1. rhombohedral ordered Cd0.5Zn0.5Te (R3m, rhombohedral): PET-OMat-S (machine-learned potential) frequency of the lowest Γ-point optical mode (negative values denote imaginary frequencies) 33.10 1/cm
2. In5P3Sb2 (Cm): DFT-PBEsol E_f -0.12 eV atom⁻¹
3. Co2Ni2SiGe3 (Pm), -2% uniaxial strain along [010]: DFT-PBE DOS within ~0.2 eV of EF 0.384 states/eV per atom
4. tetragonal ordered Ge0.5Si2.5N4 (I-4, tetragonal), pressurized to 8 GPa: MACE-MPA-0 (machine-learned potential) average volume per atom 9.7 A^3/atom
5. zircon-type lutetium vanadate (I41/amd, tetragonal), +4.5% [001] uniaxial strain, lateral dimensions fixed: DFT-PBE harmonic mean of the directional hole effective masses 4.172 m₀, energy difference ΔE with respect to the unstrained lattice 21.12 meV/atom, uniaxial normal stress (compression negative) 10.64 GPa
6. PtAg2H2 (Immm): PET-MAD-S 1.6 (machine-learned potential) frequency of the lowest Γ-point optical mode (negative values denote imaginary frequencies) -31.96 1/cm
7. trigonal Zr2NbO6 (P-3m1, trigonal), (0001) in-plane biaxial strain of +3%: DFT-PBE DOS within ~0.2 eV of EF 0.657 states/eV per atom, average of the two in-plane principal stresses (tension taken as positive) 7.252 GPa
8. rhombohedral ordered InGa0.5Al0.5S3 (R3, rhombohedral): SevenNet-0 (machine-learned potential) G_Hill 11.95 GPa, Young's modulus (Voigt–Reuss–Hill average) 33.75 GPa, single-crystal elastic constant C11 110.2 GPa, single-crystal elastic constant C12 74.73 GPa, single-crystal elastic constant C13 36.34 GPa, single-crystal elastic constant C33 81.80 GPa
9. tetragonal ordered BaZr0.5Ti0.5O3 (P4mm, tetragonal): DFT-PBEsol (remark: doubtful) harmonic mean of the directional hole effective masses 1.240 m₀
10. tetragonal NbO2 (niobium(IV) oxide) (I41/amd, tetragonal): DFT-PBE (remark: doubtful: it includes the strain energy of another functional's geometry) relative energy (rutile phase = 0) 4.40 meV/atom
11. rhombohedral RuCo3Si8 (R-3m, rhombohedral): PET-OMat-S (machine-learned potential) average volume per atom 13.4 A^3/atom
12. rhombohedral CoNi3Si4 (R3, rhombohedral), (0001) in-plane biaxial strain of -2%: MACE-MPA-0 (machine-learned potential) average volume per atom 10.8 A^3/atom
13. triclinic H12CuSnN2O6 (P-1, triclinic), (100) in-plane biaxial strain of -3%: rev-vdW-DF2 (remark: doubtful) effective mass of electrons 3.24 m₀
14. orthorhombic Ti5Mo2C3N4 (Imm2, orthorhombic), (100)-plane biaxial strain: +3%, cell clamped out of plane: DFT-PBEsol energy difference ΔE with respect to the unstrained lattice 37.03 meV/atom, average of the two in-plane principal stresses (tension taken as positive) 19.20 GPa
15. trigonal ordered CdS0.25Se0.25Te0.5 (P3m1, trigonal): DFT (r2SCAN) E_f -0.63 eV atom⁻¹
16. AgAlSn (I4mm), on the lattice of AgInSn: DFT-PBEsol mean NN distance 2.952 Å, mean bond length between the Al site and its 12 nearest neighbours 3.125 Å
17. rhombohedral ordered Cd0.5Hg0.5S0.5Se0.5 (R3m, rhombohedral), pressurized to 2 GPa: DFT-PBEsol average volume per atom 26.0 A^3/atom
18. ordered Hf0.5Zr0.5SSe, nanosheet, +2% in-plane biaxial strain: DFT-PBE (remark: without LO-TO splitting) top zone-centre optical mode 290 1/cm
19. tetragonal Bi2YAlO6 (P4/mmm, tetragonal): HSEsol calculated band-gap energy 0.69 eV
20. monoclinic AuCuPd (P2/m, monoclinic), +3.6% shear, axes [100] and [010]: DFT-PBEsol DOS at the Fermi level 0.329 states/eV per atom, energy difference ΔE with respect to the unstrained lattice 4.820 meV/atom, tangential stress 2.914 GPa
21. tetragonal ZrOS (P4/nmm), +2% biaxial strain in the (001) plane, other dimensions held: SevenNet-l3i5 (machine-learned potential) energy difference ΔE with respect to the unstrained lattice 13.28 meV/atom, average of the two in-plane principal stresses (tension taken as positive) 7.256 GPa
22. zinc-blende ZnS (F-43m, cubic), +1.6% strain applied along the [111] axis: DFT-PBEsol (remark: without LO-TO splitting) top zone-centre optical mode 278 1/cm; vs experiment: unstrained ZnS (F-43m): highest zone-centre phonon 276.9 cm⁻¹ (inelastic neutron scattering at room temperature)
23. Li2NbAsO6 (R3): PW91 (remark: doubtful) harmonic mean of the directional hole effective masses 2.692 m₀
24. orthorhombic AgInSTe (I212121, orthorhombic), -1.5% strain applied along the [010] axis: PET-MAD-S 1.6 (machine-learned potential) average volume per atom 28.8 A^3/atom
25. orthorhombic LiSbSe2 (Pmmn, orthorhombic): DFT (r2SCAN) E − E(I41/amd ordering) 7.363 meV/atom
26. trigonal ordered Mg0.5Zn0.5O (P3m1, trigonal), (0001) in-plane biaxial strain of +0.5%: DFT-PBE calculated band-gap energy 1.71 eV; vs experiment: Mg0.5Zn0.5O (alloy, P63mc): band gap 4.5 eV (film)
27. monoclinic Pb5SnS4Se2 (C2/m, monoclinic): DFT (r2SCAN) (remark: doubtful) effective mass of electrons 0.16 m₀
28. tetragonal PbIBr (lead bromoiodide) (P4/nmm, tetragonal): GW (G₀W₀@PBE) calculated band-gap energy 2.18 eV
29. orthorhombic Zr2HfSiO8 (Cmm2, orthorhombic): mBJ calculated band-gap energy 3.78 eV
30. tetragonal ordered Sn0.5Ge0.5O2 (P-421m, tetragonal): PBE0@PBE calculated direct gap Eg,dir 3.611 eV
31. GeSi7 (Amm2), at 1.5 GPa: HSE06@PBE calculated direct gap Eg,dir 1.178 eV
32. tetragonal ordered HgSe0.5Te0.5 (P-4m2, tetragonal), -1.5% strain applied along the [001] axis: DFT-PBE frequency of the lowest Γ-point optical mode (negative values denote imaginary frequencies) 18.25 1/cm